Task: estimate the DFT (PBE) result for ordered CoP0.5As0.5 [Pmc21] ((001) biaxial strain, ε = -1.2%).
Answer: density of states within about 0.2 eV of the Fermi level 0.507 states/eV per atom

Task: estimate the DFT (PBEsol) result for brookite TiO2 [Pbca].
Answer: volume 11 Å³ per atom
Experiment gives it a volume of 10.72 Å³/atom (diffraction).